Simulation summary

At the DFT (PBEsol) level, ordered Ta₀.₅Nb₀.₅C(112̄0) surface (#166) (slab thickness = 7.9 Å) shows an avg. NN distance rNN of 2.140 angstrom, a film thickness measured between the outermost atomic centers of 6.294 angstrom and a min. internuclear distance of 2.069 angstrom.
According to PET-OMat-S (machine-learned potential), alpha-NaHg(001) surface (slab thickness = 8.0 Å) has a surface energy per unit area of 0.25 J/m².
According to DFT (PBEsol), Hf₃CN₂(101̄0) surface (#164) (slab thickness = 5.6 Å) (remark: doubtful: it includes the strain energy of another functional's geometry) has a surface energy per unit area of 3.08 J/m².
At the MACE-MPA-0+D3(BJ) (machine-learned potential) level, neutral Te on the Mg site (site 1 of 2) in ordered Mg₀.₅Cd₀.₂₅Zn₀.₂₅Te (#6) (32-atom host supercell, chemical potentials taken from the elemental phases) shows a defect formation energy of 2.98 eV.
At the DFT (PBEsol) level, neutral Nb on the Ti site (site 1 of 2) in Ti₂NbMoN₄ (#156) (periodic cell with 32 atoms) shows a mean radial displacement of the defect's first coordination shell (positive outward) of 0.020 angstrom and a largest displacement of a host atom of 0.035 angstrom.
At the DFT (PBEsol) level, a (0001) surface slab of TaCo₃ (approx. thickness 10 Å, Ag instead of the outermost Co) shows a net magnetic moment μ of 0.10 μB per atom.
At the DFT (PBEsol) level, a neutral vacant Ir site in IrRhAl₂ (#123) (32-atom host supercell, chemical potentials taken from the elemental phases) shows a defect formation energy of 1.63 eV.
According to PBE+D3(BJ), a free-standing 2D crystal of ordered Mo₀.₂₅W₀.₇₅S₂ (#160) (number of layers: 2) has a hole effective mass mh* harmonically averaged over directions of 0.915 m_0.
According to PBE+D3(BJ), a Se-for-Te substitution (site 2 of 6) in BiSb₂Te₃ (#156) (substitution level 1/18) has a lattice constant a of 4.326 angstrom, a unit-cell edge length c of 23.41 angstrom, an average nearest-neighbor distance at the 3-coordinate dopant site of 2.843 angstrom and a per-atom volume change ΔV/V0 of -0.787 %.
At the optB86b-vdW level, CaBe₂As₂(112̄0) surface (#164) (slab thickness = 5.7 Å) shows an EA of 3.58 eV.
At the LAK level, AlSb(110) surface (slab thickness = 10.9 Å) (remark: doubtful: it includes the strain energy of another functional's geometry) shows a surface energy per unit area of 0.68 J/m².
At the PET-OMAD-S (machine-learned potential) level, IrPtSi₂ (#11) shows a formation enthalpy of -0.77 eV/atom.
According to DFT-LDA, the (001) surface of AlCu (C2/m) (13.0 Å film) (remark: doubtful: it includes the strain energy of another functional's geometry) has a surface energy per unit area of 1.19 J/m².
At the PBE+D3 level, the (010) surface of BaPSe3 (P21/c) (8.1 Å film) (remark: doubtful: it includes the strain energy of another functional's geometry) shows a surface energy per unit area of 0.51 J/m².
According to PW91, the (11-20) surface of Al2GaP2As (P3m1) (3.9 Å film) has a valence band maximum below the vacuum level of 5.78 eV.
At the DFT-LDA level, the (100) face of nisbite (NiSb₂) (slab thickness = 10.4 Å) (remark: doubtful: it includes the strain energy of another functional's geometry) shows a surface energy per unit area of 1.41 J/m².
According to r2SCAN meta-GGA, a Si-for-P substitution in Ga₂Al₂N₂AsP (#3) (substitution level 1/4) has a lattice constant a of 5.091 angstrom, a cell length b of 4.944 angstrom, a unit-cell edge length c of 4.974 angstrom, an average nearest-neighbor distance at the 4-coordinate dopant site of 2.361 angstrom and a per-atom volume change ΔV/V0 of 0.415 %.
At the r2SCAN meta-GGA level, a neutral vacant Ru site in pyrite-type RuS₂ (#205) (periodic cell with 24 atoms) shows a mean radial displacement of the defect's first coordination shell (positive outward) of 0.061 angstrom and a largest displacement of a host atom of 0.062 angstrom.
At the DFT (PBEsol) level, TiO₂-B(001) surface (slab thickness = 12.7 Å) shows an EA of 4.65 eV. In the lab, TiO2 (phase not stated) shows an electron affinity of 3.9 eV.
At the DFT (PBEsol) level, bcc Fe(110) surface (#229) (slab thickness = 7.9 Å) shows an avg. NN distance rNN of 2.397 angstrom, a film thickness measured between the outermost atomic centers of 5.884 angstrom and a min. internuclear distance of 2.397 angstrom.
At the WC level, Co₃Ni₂(001) surface (#12) (slab thickness = 11.6 Å) shows a net magnetic moment μ of 1.27 μB per atom.
At the DFT (PBE) level, PbSnSSe(112̄0) surface (#160) (slab thickness = 6.4 Å) shows an avg. NN distance rNN of 2.652 angstrom, a film thickness measured between the outermost atomic centers of 4.184 angstrom and a min. internuclear distance of 2.537 angstrom.
At the DFT (PBEsol) level, ordered Sc₀.₅Al₀.₅N (#8) shows a ρ of 3.514 g/cm^3, an avg. NN distance rNN of 1.940 angstrom, a lattice constant a of 5.935 angstrom, a cell length b of 10.25 angstrom, a unit-cell edge length c of 4.660 angstrom and a ∠(a, c) of the conventional cell of 90.05 degrees.
At the DFT (PBEsol) level, YNi₂B₂C(100) surface (#139) (slab thickness = 5.3 Å) shows a computed band gap of 0.00 eV. Measurements on bulk YNi2B2C (I4/mmm) find a band gap of 0 eV (a metal, no gap).